Calculated properties

BaMg2Bi2 (P-3m1)
functional: the RPA on the volume (on PBEsol's orbitals)
volume by the RPA: 33.29 Å³ per atom
measured: volume = 33.63 Å³/atom (diffraction)

B2 RbI
functional: the RPA on the volume (on PBEsol's orbitals)
volume by the RPA: 41.90 Å³ per atom
measured: RbI (Fm-3m): volume = 49.21 Å³/atom (diffraction)

beryllium titanium nitride BeTiN₂ (P3m1, No. 156)
functional: the RPA on the volume (on PBEsol's orbitals)
volume by the RPA: 8.86 Å³ per atom